Simulation summary

* 1T-NbSe2, nanosheet, number of layers: 3: PBE+D3(BJ) work function φ 4.98 eV [experimental value: NbSe2 (P63/mmc): work function = 5.9 eV]